Computed values

Calculations on Mn2O8SSe (Amm2, orthorhombic) (magnetic moments reversed on every other (100) plane) with r²SCAN yield a volume of 12.5 Å³ per atom.

With BLYP, we obtain for Co3Ni3Cd2N2 (P4mm) (remark: doubtful: it includes the strain energy of another functional's geometry) an energy relative to the Pmmm order of -10.72 meV/atom.

With PBE, we obtain for LaAgO2 (P63/mmc) (remark: without LO-TO splitting) a highest zone-center phonon frequency of 595 cm⁻¹.

When unstrained Cu2LaSn2 (P4/nmm) is measured, the volume is 20.94 Å³/atom (diffraction). With PBE, we obtain for Cu2LaSn2 (P4/nmm, tetragonal) (uniaxially strained by +1.5% along [001]) a volume of 22.0 Å³ per atom.

With MACE-MPA-0 (machine-learned potential), we obtain for AlGaO3 (R32, rhombohedral) (under biaxial strain of -1.2% in the (11-20) plane) an energy relative to the unstrained cell of 3.487 meV/atom and a mean in-plane stress, positive in tension of -5.076 GPa.

Calculations on Ba2ISb (P4/mmm, tetragonal) (under biaxial strain of +0.8% in the (001) plane) with PBE yield a volume of 45.8 Å³ per atom.

With MACE-MPA-0 (machine-learned potential), we obtain for Sn3C2Ge (P63mc) (remark: doubtful: it includes the strain energy of another functional's geometry) a formation energy of 0.66 eV per atom.

Calculations on AlCu2Sb (Pmn21, orthorhombic) (at the lattice parameters of Ni2AlSb) with PBE yield a density of states within about 0.2 eV of the Fermi level of 0.357 states/eV per atom.

Measurements on Pd (Fm-3m) find a volume of 14.71 Å³/atom (diffraction). With GFN1-xTB (tight binding), we obtain for hcp Pd a volume of 15.9 Å³ per atom.

With WC, we obtain for BInSb2 (P3m1, trigonal) (P = 3 GPa) a density of states within about 0.2 eV of the Fermi level of 0.277 states/eV per atom and a mean Fermi velocity of 5.489 10⁵ m/s.

With PBEsol+U, we obtain for LuNaO6Ti2 (Amm2, orthorhombic) a hole mass (harmonic mean over directions) of 1.471 m_e.

Calculations on LaBiAl2O6 (I-42m) with PBEsol yield a mean electron effective mass of 0.29 electron masses.

Calculations on alpha-O3W (P4/nmm, tetragonal) (under biaxial strain of -1.5% in the (100) plane) with MACE-MPA-0 (machine-learned potential) yield an energy relative to the unstrained cell of 5.052 meV/atom and a mean in-plane stress, positive in tension of -3.801 GPa.

With HSE06, we obtain for Br4CsCuRb (I-4m2, tetragonal) a largest spin moment on one atom of 0.532 μB.

With MACE-MPA-0 (machine-learned potential), we obtain for wurtzite BP a lowest optical phonon at the zone centre (negative if imaginary) of 193.5 cm⁻¹.

With r2SCAN+D3(BJ), we obtain for GaSeTeTl (R3m, rhombohedral) a volume of 30.3 Å³ per atom.

In experiments on B2Ta (P6/mmm), the formation enthalpy is -209.3 kJ/mol (298 K). With SCAN, we obtain for AlB2-type B2Ta (P6/mmm, hexagonal) (remark: doubtful: it includes the strain energy of another functional's geometry) a formation energy of -0.60 eV per atom.

Calculations on Hf3TiAl2C2 (P-3m1) (-0.75% biaxial strain in the (0001) plane) with r²SCAN yield a strain normal to the (0001) plane of 0.352 %.

Calculations on GeSi (Pm, monoclinic) (uniaxially strained by -2% along [001]) with Tersoff (force field) yield an energy relative to the unstrained cell of 3.838 meV/atom and a uniaxial stress, positive in tension of -2.861 GPa.

With PBEsol, we obtain for AsGa4P3 (Cm, monoclinic) (uniaxially strained by +3% along [010]) a mean electron effective mass of 0.08 electron masses.

In the lab, unstrained GeMnO3 (Pbca) shows a volume of 12.20 Å³/atom (diffraction). With PET-OMat-S (machine-learned potential), we obtain for GeMnO3 ilmenite (uniaxially strained by -1% along [0001]) a volume of 10.9 Å³ per atom.

With r²SCAN, we obtain for HfMo4N6Zr (P312, trigonal) a density of states within about 0.4 eV of the Fermi level of 0.299 states/eV per atom.

With WC, we obtain for Bi3LaO8 (Cm, monoclinic) (remark: doubtful: it includes the strain energy of another functional's geometry) a formation energy of -1.48 eV per atom.

Calculations on chalcopyrite As2MgSi with PET-OMat-S (machine-learned potential) (remark: without LO-TO splitting) yield a highest zone-center phonon frequency of 377 cm⁻¹.